Calculations on ZrSi2O6 [C222] (under 3 GPa pressure) with PBEsol (remark: doubtful) yield a harmonic mean of the directional hole effective masses of 1.797 m_e.
With PBE, we obtain for Tb2Co3P5 [Ibam] a ΔH_f of -0.87 eV atom⁻¹.
Calculations on TiNiSn [F-43m] (on the lattice of HfNiSn) with WC yield a largest single-site spin moment (m_max) of 0.000 μ_B.
Calculations on Ga2O2Se [I4/mmm] with PBEsol (remark: doubtful: it includes the strain energy of another functional's geometry) yield a ΔH_f of -0.98 eV atom⁻¹.
Calculations on Zn2SnGeO6 [R3] (uniaxial strain ε = -1% along [0001]) with LDA yield a calculated E_gap of 1.97 eV.
With PBEsol, we obtain for BaIn2Si2O8 [P-3] a ΔH_f of -2.42 eV atom⁻¹.
Calculations on Ge3N4 [I-43d] with PBEsol yield a ν_VRH of 0.275, a Vickers hardness (empirical model) of 15.10 GPa, a polycrystalline longitudinal elastic wave velocity v_l of 7.476 km/s, an isotropic aggregate V_S of 4.168 km/s and a Debye temperature from elastic constants of 615.9 K. In the lab, Ge3N4 (Fd-3m) shows a nanoindentation hardness of 31 GPa (polycrystal, nanoindentation).
Calculations on Mn2SbCl [P-6m2] with PBE yield a largest single-site spin moment (m_max) of 4.008 μ_B.
With PBEsol, we obtain for rutile-type CaBr2 [P4_2/mnm] (+2% strain along the [110] axis, no transverse cell relaxation) an average nearest-neighbor distance ⟨d_NN⟩ of 2.879 Å, a shortest bond length from Ca to its first coordination sphere of 2.867 Å and a maximum distance from Ca to its first-shell neighbors of 2.941 Å.
Calculations on wurtzite CdTe [P6_3mc] with PBEsol0 yield a calculated E_g (direct) of 1.780 eV. As measured, CdTe (P63mc) has a band gap of 1.47 eV (film, UV-Vis absorption).
Calculations on Bi2CoFeO6 [R3] with PBEsol (remark: doubtful: the gap is so narrow that the bands may be inverted) yield a harmonic mean of the directional hole effective masses of 0.856 m_e.
With rSCAN, we obtain for Sc2YAlAs4 [Pmmm] (at 5 GPa) an average DOS within approximately ±0.2 eV of the Fermi level of 0.090 states/eV per atom.
With LDA, we obtain for ZnCdNi4O8 [F-43m] a cell parameter a of 8.215 Å, a density of 6.476 g/cc and an average nearest-neighbor distance ⟨d_NN⟩ of 1.932 Å.
With optB88-vdW, we obtain for 2H-WSSe [P63mc] (+2% biaxial strain in the (0001) plane) a harmonic mean of the directional hole effective masses of 0.708 m_e, a strain energy of 11.51 meV atom⁻¹ and an average in-plane stress (tensile positive) of 4.629 GPa.
With PET-MAD-S 1.6 (machine-learned potential), we obtain for RuCo2Ni2Si10 [I4mm] an average volume per atom of 13.2 Å³ per atom.
Calculations on Ta2NbN3 [Pmc2_1] ((100) in-plane biaxial strain of +1%) with PBE yield a maximum distance from N to its first-shell neighbors of 2.198 Å and a strain perpendicular to the (100) plane of -0.433 %.
With WC, we obtain for NiSiAs [F-43m] an average DOS within approximately ±0.2 eV of the Fermi level of 0.582 states/eV per atom and an average band velocity magnitude at E_F of 5.830 10⁵ m/s.
With r2SCAN, we obtain for Li3PS2Se2 [Fmm2] a harmonic mean of the directional hole effective masses of 1.321 m_e.
With LAK, we obtain for CSi7 [Amm2] ((100) in-plane biaxial strain of +1.2%) an average DOS within approximately ±0.2 eV of the Fermi level of 0.031 states/eV per atom.
Calculations on Ti4SSe7 [Pm] with r2SCAN yield an average DOS within approximately ±0.4 eV of the Fermi level of 0.255 states/eV per atom.
With WC, we obtain for InBi [Pmmn] ((001) in-plane biaxial strain of -3%) (remark: doubtful: it includes the strain energy of another functional's geometry) a strain energy of 8.330 meV atom⁻¹.
Calculations on ilmenite-type MnNiO3 (uniaxial strain ε = +4.5% along [1-100]) with HSE06 (remark: not the ground state) yield a calculated E_gap of 2.16 eV. When MnNiO3 (rhombohedral, R-3) is measured, the band gap is 2.2 eV (nanostructure, UV-visible absorption).
With PET-OMAD-S (machine-learned potential), we obtain for CdSnSeTe [P3m1] (constrained to the CdZnSeTe lattice) a minimum optical phonon frequency ω_min at the Γ point (imaginary modes negative) of -46.96 cm^-1.
Calculations on TiMoSeS [P3m1] with PBE yield an average DOS within approximately ±0.2 eV of the Fermi level of 0.700 states/eV per atom and an average band velocity magnitude at E_F of 3.790 10⁵ m/s.